compound & space group & case & functional & result \\
\hline
CuTaSe2 & P63mc & - & r²SCAN+rVV10 & compression modulus 117 GPa \\
K3Al12O4N10 & P-42m & - & r2SCAN & calculated Eg 0.00 eV \\
PbHg6Cd11Se6S12 & P1 & (2-11) surface & r²SCAN+rVV10 & specific surface energy 0.39 J m⁻² \\
LiScTe2 & P-3m1 & pH: 7 & a Pourbaix diagram (r²SCAN, with tabulated energies of ions and oxides) & Pourbaix decomposition energy at pH 7 and 0 V 0.80 eV/atom; atomic fraction lost to dissolution or gas evolution at pH 7 and 0 V (excluding O and H) 25 %; volume of oxygen-bearing solid decomposition products relative to the original volume at 0 V and pH 7 0.3 \\
Cd4OTe3 & I-42m & - & r²SCAN+rVV10 & density 6.14 g/cm³; decomposition energy (negative if stable) 94 meV per atom; crystal binding energy relative to isolated atoms 2.56 eV/atom \\
BaYO2 & R-3m & - & r²SCAN+rVV10 & magnetic moment 0.00 μ_B/atom \\
Ta13VB4C12 & P-3m1 & - & r2SCAN & formation enthalpy -0.69 eV/atom \\
TlBa6Ru2Nb3O18 & P-3m1 & - & HSE06 & calculated Eg 1.02 eV \\